Calculations on Pt5Ag (P4/mmm) (ε_biax = +0.8% in the (100) plane) with EAM (force field) yield a V/N of 15.3 Å³/atom.

Calculations on Hf2SnS5Te (P3m1) (ε_biax = +1.5% in the (0001) plane) with DFT-r2SCAN yield a theoretical E_gap of 0.00 eV.

Calculations on K2NaUF6 (Fm-3m) with PBEsol+SOC yield a maximum site-projected spin moment of 2.339 μB and a maximum absolute m_orb over all atomic sites of 3.727 μB.

Calculations on Hf2Ni2AlAs (I-42d) with DFT-r2SCAN yield a V/N of 16.7 Å³/atom.

With MACE-MPA-0 (machine-learned potential), we obtain for W4Ru3Al (Pmmm) a V/N of 15.1 Å³/atom.

With HSE06+D3(BJ), we obtain for MnF6 (R-3) a maximum site-projected spin moment of 1.154 μB.

Calculations on MgSiCl6 (R-3) with DFT (LDA) yield a directionally averaged hole effective mass (harmonic mean) of 2.574 m_0.

With DFT-r2SCAN, we obtain for LiNbRuSi (F-43m) a directionally averaged hole effective mass (harmonic mean) of 0.589 m_0, a Voigt–Reuss–Hill shear modulus of 95.30 GPa, a Hill-averaged Young's modulus of 245.0 GPa, an elastic stiffness c11 of 270.6 GPa and an elastic stiffness c12 of 150.3 GPa.

Calculations on MgGaSbS (R3m) with DFT-HSE06 yield a calculated density of 3.921 g/cm³, a ⟨dNN⟩ of 2.472 Å, a cell length a of 4.210 Å and an average nearest-neighbor distance at the 4-coordinate Mg site of 2.604 Å.

With MS1, we obtain for CsKTeSe (P3m1) a directionally averaged hole effective mass (harmonic mean) of 2.127 m_0.

With SevenNet-0 (machine-learned potential), we obtain for Mg2KAlTe4 (I-42m) (remark: doubtful: it relaxed to a cell whose proportions differ from the given one's by over 8%) a Voigt–Reuss–Hill shear modulus of 4.98 GPa, a Hill-averaged Young's modulus of 14.05 GPa, an elastic stiffness c11 of 43.81 GPa, an elastic stiffness c12 of 26.96 GPa, an elastic stiffness c13 of 24.19 GPa and an elastic stiffness c33 of 24.02 GPa.

With SCAN0, we obtain for Cd3ZnSSe3 (P3m1) a theoretical E_gap of 2.49 eV.

When Y3Si5N9O (Pbcm) is measured, the band gap is 4.0 eV (powder). With optB88-vdW, we obtain for Y3Si5N9O (Pbcm) a theoretical E_gap of 2.58 eV.

With DFT-HSE06, we obtain for BeCu2SiTe4 (I-42m) (remark: doubtful: it includes the strain energy of another functional's geometry) a formation energy from the elements of -0.25 eV per atom.

Calculations on SnGe2Br6 (C2/m) with DFT-HSE06 (remark: doubtful) yield a directionally averaged hole effective mass (harmonic mean) of 1.567 m_0.

With PBEsol+D3(BJ), we obtain for gold monosulfide (P21/c) a V/N of 18.6 Å³/atom.

With DFT-HSE06, we obtain for HfSiGe2 (Amm2) a theoretical E_gap of 0.00 eV.

Calculations on PbGeBr4 (C2/m) with rVV10 yield a Voigt–Reuss–Hill shear modulus of 8.93 GPa, a Hill-averaged Young's modulus of 23.26 GPa, an E − E(C2) of 1.16 meV/atom and a ν_VRH of 0.303.

With TASK, we obtain for Rb2LiAsF6 (Fm-3m) (ε_[001] = -2.4%, uniaxial) a theoretical E_gap of 5.79 eV.

With MS1, we obtain for Ag8Al2P (C2/m) (remark: doubtful: it includes the strain energy of another functional's geometry) a formation energy from the elements of 0.00 eV per atom.

Calculations on BaRu2BiP (I4mm) with HSE12s yield a theoretical E_gap of 0.00 eV.

Calculations on Ga3In4As4Sb3 (R3m) (at 8 GPa) with DFT-PBEsol (remark: doubtful: the gap is so narrow that the bands may be inverted) yield a directionally averaged hole effective mass (harmonic mean) of 0.065 m_0.

Calculations on Y3MnAl3Pb2 (P-62m) with MACE-MPA-0 (machine-learned potential) (remark: without LO-TO splitting) yield a highest Γ-point phonon frequency of 285 cm⁻¹.

With DFT-PBEsol, we obtain for Ta4Ir5Sb5 (I-4) a theoretical direct band gap of 1.317 eV.

With DFT-HSE06, we obtain for Pd2TeSe6 (P-31m) a formation energy from the elements of -0.13 eV per atom.

With AM05, we obtain for Hf2Co2Au (P4/mbm) a formation energy from the elements of -0.47 eV per atom.

Calculations on Ca2Pt2Zn (Immm) with DFT-HSE06 yield an elastic Debye temperature θD of 249.2 K.

Calculations on C3H3BrN2O3 (P21/m) with HSE12+SOC yield a theoretical E_gap of 4.55 eV.

With DFT-PBEsol, we obtain for Rh4NiCu5 (P3m1) (+1% biaxial strain in the (0001) plane, other dimensions held) a near-EF spin polarization of -13.50 %, a maximum site-projected spin moment of 0.647 μB, an E(ε) − E(0) of 4.007 meV/atom and a half-trace of the in-plane stress tensor (compression negative) of 4.923 GPa.

With DFT-PBEsol, we obtain for Ru8Co (I4/mmm) a V/N of 13.4 Å³/atom.

With PET-OMAD-S (machine-learned potential), we obtain for CaScAuSe3 (P21/m) a V/N of 21.8 Å³/atom.

With DFT-PBEsol, we obtain for SrCu2O3 (Cmmm) (ε_[001] = +3%, uniaxial) a V/N of 13.4 Å³/atom.